{"compound": "Ni6PtSb", "space_group": "Fm-3m", "method": "DFT (r2SCAN)", "highest magnetic moment on any atom [Bohr magnetons]": 0.62, "magnetization [T]": 0.44, "magnitude of the spin polarization at the Fermi level [%]": 49, "energy gain of the FM state over the most stable alternative spin configuration [meV per magnetic atom]": 20}
{"compound": "Ga2Y6O", "space_group": "P21/c", "method": "DFT (r2SCAN)", "highest magnetic moment on any atom [Bohr magnetons]": 0.18, "magnetization [T]": 0.21, "magnitude of the spin polarization at the Fermi level [%]": 92}
{"compound": "W12CrSc7O48", "space_group": "P1", "method": "DFT (r2SCAN)", "remark": "the magnetic order is undecided", "highest magnetic moment on any atom [Bohr magnetons]": 2.36, "magnetization [T]": 0.03, "energy gain of the FM state over the most stable alternative spin configuration [meV per magnetic atom]": 0.0}
{"compound": "Bi3PdTa12O36", "space_group": "P1", "method": "HSEsol", "remark": "the magnetic order is undecided", "highest magnetic moment on any atom [Bohr magnetons]": 0.51, "magnetization [T]": 0.02}
{"compound": "GdNaCs2I6", "space_group": "Fm-3m", "method": "DFT (r2SCAN)", "remark": "the magnetic order is undecided", "highest magnetic moment on any atom [Bohr magnetons]": 7.00, "magnetization [T]": 0.17, "energy gain of the FM state over the most stable alternative spin configuration [meV per magnetic atom]": 0.0}
{"compound": "Al7Ti6", "space_group": "P4/m", "method": "DFT (r2SCAN)", "highest magnetic moment on any atom [Bohr magnetons]": 0.39, "magnetization [T]": 0.00, "magnitude of the spin polarization at the Fermi level [%]": 0.00}
{"compound": "GaFe3Si2", "space_group": "P6/mmm", "method": "DFT (r2SCAN)", "highest magnetic moment on any atom [Bohr magnetons]": 2.02, "magnetization [T]": 0.00, "magnitude of the spin polarization at the Fermi level [%]": 0.00, "energy gain of the FM state over the most stable alternative spin configuration [meV per magnetic atom]": -45}
{"compound": "ZnTi6Sb", "space_group": "P-6m2", "method": "DFT (r2SCAN)", "remark": "the magnetic order is undecided", "highest magnetic moment on any atom [Bohr magnetons]": 0.42, "magnetization [T]": 0.00, "magnitude of the spin polarization at the Fermi level [%]": 0.00, "energy gain of the FM state over the most stable alternative spin configuration [meV per magnetic atom]": -1}
{"compound": "Zr12CoCa7O32", "space_group": "Cm", "method": "DFT (r2SCAN)", "remark": "the magnetic order is undecided", "highest magnetic moment on any atom [Bohr magnetons]": 2.61, "magnetization [T]": 0.05, "energy gain of the FM state over the most stable alternative spin configuration [meV per magnetic atom]": 0.0}
{"compound": "Fe2ErSi2", "space_group": "I4/mmm", "method": "DFT (r2SCAN)", "remark": "4f moments left out", "highest magnetic moment on any atom [Bohr magnetons]": 2.57, "magnetization [T]": 0.76, "magnitude of the spin polarization at the Fermi level [%]": 9, "energy gain of the FM state over the most stable alternative spin configuration [meV per magnetic atom]": 40}
{"compound": "AlFe4Ge", "space_group": "P3m1", "method": "r2SCAN+rVV10", "highest magnetic moment on any atom [Bohr magnetons]": 2.79, "magnetization [T]": 1.49, "magnitude of the spin polarization at the Fermi level [%]": 54, "energy gain of the FM state over the most stable alternative spin configuration [meV per magnetic atom]": 29}
{"compound": "Pt3U", "space_group": "P63/mmc", "method": "DFT (r2SCAN)", "highest magnetic moment on any atom [Bohr magnetons]": 1.75, "magnetization [T]": 0.31, "magnitude of the spin polarization at the Fermi level [%]": 77, "energy gain of the FM state over the most stable alternative spin configuration [meV per magnetic atom]": 15, "observed": "ordered moment = 0.02 μB (for U, neutron scattering)"}
{"compound": "Sr2CuO3", "space_group": "Immm", "method": "r2SCAN+U+rVV10", "highest magnetic moment on any atom [Bohr magnetons]": 0.53, "magnetization [T]": 0.00, "energy gain of the FM state over the most stable alternative spin configuration [meV per magnetic atom]": -171, "observed": "ordered moment = 0.06 μB (orthorhombic chain cuprate, single crystal, for Cu, muon spin rotation and neutron diffraction)"}
{"compound": "VGdF6", "space_group": "Fm-3m", "method": "r2SCAN+U", "remark": "the magnetic order is undecided", "highest magnetic moment on any atom [Bohr magnetons]": 6.84, "magnetization [T]": 0.41, "energy gain of the FM state over the most stable alternative spin configuration [meV per magnetic atom]": -2}
{"compound": "ScNdGe", "space_group": "I4/mmm", "method": "DFT (r2SCAN)", "remark": "4f moments left out", "highest magnetic moment on any atom [Bohr magnetons]": 0.25, "magnetization [T]": 0.16, "magnitude of the spin polarization at the Fermi level [%]": 48, "energy gain of the FM state over the most stable alternative spin configuration [meV per magnetic atom]": 15}
{"compound": "Ga2CoSe4", "space_group": "P-3m1", "method": "r2SCAN+rVV10", "remark": "the magnetic order is undecided", "highest magnetic moment on any atom [Bohr magnetons]": 1.13, "magnetization [T]": 0.08, "magnitude of the spin polarization at the Fermi level [%]": 100, "energy gain of the FM state over the most stable alternative spin configuration [meV per magnetic atom]": 0.0}
{"compound": "Sr5Ru19P12", "space_group": "P-62m", "method": "DFT (r2SCAN)", "remark": "the magnetic order is undecided", "highest magnetic moment on any atom [Bohr magnetons]": 0.30, "magnetization [T]": 0.01, "magnitude of the spin polarization at the Fermi level [%]": 3, "energy gain of the FM state over the most stable alternative spin configuration [meV per magnetic atom]": 0.0}
{"compound": "Ni3Mg", "space_group": "Pm-3m", "method": "r2SCAN+rVV10", "highest magnetic moment on any atom [Bohr magnetons]": 0.54, "magnetization [T]": 0.36, "magnitude of the spin polarization at the Fermi level [%]": 68, "energy gain of the FM state over the most stable alternative spin configuration [meV per magnetic atom]": 53}
{"compound": "VIn2O5", "space_group": "Pnma", "method": "DFT (r2SCAN)", "remark": "the magnetic order is undecided", "highest magnetic moment on any atom [Bohr magnetons]": 0.77, "magnetization [T]": 0.12, "energy gain of the FM state over the most stable alternative spin configuration [meV per magnetic atom]": 4}
{"compound": "Nb4CoTe4", "space_group": "Pbam", "method": "r2SCAN+rVV10", "highest magnetic moment on any atom [Bohr magnetons]": 1.32, "magnetization [T]": 0.00, "magnitude of the spin polarization at the Fermi level [%]": 0.00, "energy gain of the FM state over the most stable alternative spin configuration [meV per magnetic atom]": -11}
{"compound": "CaHoV2O6", "space_group": "Pc", "method": "r2SCAN+U", "remark": "4f moments left out", "highest magnetic moment on any atom [Bohr magnetons]": 1.41, "magnetization [T]": 0.32, "energy gain of the FM state over the most stable alternative spin configuration [meV per magnetic atom]": 2}
{"compound": "olivine FeLiPO4", "method": "r2SCAN+rVV10", "highest magnetic moment on any atom [Bohr magnetons]": 3.38, "magnetization [T]": 0.00, "energy gain of the FM state over the most stable alternative spin configuration [meV per magnetic atom]": -22, "observed": "ordered moment = 3.8 μB (olivine, for Fe, neutron diffraction), saturation moment per atom = 0.6286 μB (orthorhombic olivine, single crystal, in a saturating field, 5 K, pulsed-field magnetization)"}
{"compound": "Ta12RuBi3O36", "space_group": "P1", "method": "DFT (r2SCAN)", "remark": "the magnetic order is undecided", "highest magnetic moment on any atom [Bohr magnetons]": 3.37, "magnetization [T]": 0.09, "energy gain of the FM state over the most stable alternative spin configuration [meV per magnetic atom]": -1}
{"compound": "Zn2NiB3C16N16", "space_group": "P3m1", "method": "r2SCAN+rVV10", "highest magnetic moment on any atom [Bohr magnetons]": 1.59, "magnetization [T]": 0.00, "energy gain of the FM state over the most stable alternative spin configuration [meV per magnetic atom]": -2}
{"compound": "NiZn3Hg8Se12", "space_group": "P1", "method": "r2SCAN+rVV10", "highest magnetic moment on any atom [Bohr magnetons]": 1.35, "magnetization [T]": 0.00, "energy gain of the FM state over the most stable alternative spin configuration [meV per magnetic atom]": -15}
{"compound": "Ni8Tl7Na8GeF48", "space_group": "C2", "method": "hybrid DFT (HSE06)", "remark": "the magnetic order is undecided", "highest magnetic moment on any atom [Bohr magnetons]": 1.76, "magnetization [T]": 0.06, "energy gain of the FM state over the most stable alternative spin configuration [meV per magnetic atom]": 0.0}
{"compound": "Nb4MnS8", "space_group": "P63/mmc", "method": "DFT (r2SCAN)", "highest magnetic moment on any atom [Bohr magnetons]": 4.08, "magnetization [T]": 0.18, "magnitude of the spin polarization at the Fermi level [%]": 31, "energy gain of the FM state over the most stable alternative spin configuration [meV per magnetic atom]": 18, "observed": "saturation moment per atom = 0.3231 μB (2H-NbS2 intercalate with 2a x 2a Mn superstructure, single crystal, 2 K, SQUID-VSM magnetometry); Mn0.25NbS2 (alloy): ordered moment = 3.4 μB (for Mn, 4.2 K)"}
{"compound": "CrSc7Y8O24", "space_group": "P-1", "method": "r2SCAN0", "remark": "the magnetic order is undecided", "highest magnetic moment on any atom [Bohr magnetons]": 2.47, "magnetization [T]": 0.07, "energy gain of the FM state over the most stable alternative spin configuration [meV per magnetic atom]": 0.0}
{"compound": "MnIrSi", "space_group": "Pnma", "method": "DFT (r2SCAN)", "highest magnetic moment on any atom [Bohr magnetons]": 3.86, "magnetization [T]": 0.00, "magnitude of the spin polarization at the Fermi level [%]": 0.00, "energy gain of the FM state over the most stable alternative spin configuration [meV per magnetic atom]": -25, "observed": "ordered moment = 3.8 μB (for Mn, non-collinear cycloidal magnetic structure, neutron scattering)"}
{"compound": "NiTa", "space_group": "R-3m", "method": "DFT (r2SCAN)", "remark": "the magnetic order is undecided", "highest magnetic moment on any atom [Bohr magnetons]": 0.54, "magnetization [T]": 0.11, "magnitude of the spin polarization at the Fermi level [%]": 3, "energy gain of the FM state over the most stable alternative spin configuration [meV per magnetic atom]": 0.0}
{"compound": "ScCo3Al2", "space_group": "P-3m1", "method": "DFT (r2SCAN)", "highest magnetic moment on any atom [Bohr magnetons]": 0.76, "magnetization [T]": 0.00, "magnitude of the spin polarization at the Fermi level [%]": 0.00, "energy gain of the FM state over the most stable alternative spin configuration [meV per magnetic atom]": -11}
{"compound": "Ni3Sr4O9", "space_group": "P321", "method": "DFT (r2SCAN)", "remark": "the magnetic order is undecided", "highest magnetic moment on any atom [Bohr magnetons]": 1.62, "magnetization [T]": 0.04, "energy gain of the FM state over the most stable alternative spin configuration [meV per magnetic atom]": 0.0}